{"formula": "wurtzite gallium(III) nitride", "xc": "PBE", "remark": "without LO-TO splitting", "maximum zone-center phonon frequency (no LO-TO splitting) [cm⁻¹]": 656, "lab value": "highest zone-centre phonon = 692 cm⁻¹ (300 K, inelastic x-ray scattering)"}
{"formula": "tetragonal Cs2 I6 Pb1 Sn1", "sg": "P4/m", "xc": "PBEsol", "remark": "without LO-TO splitting", "maximum zone-center phonon frequency (no LO-TO splitting) [cm⁻¹]": 113}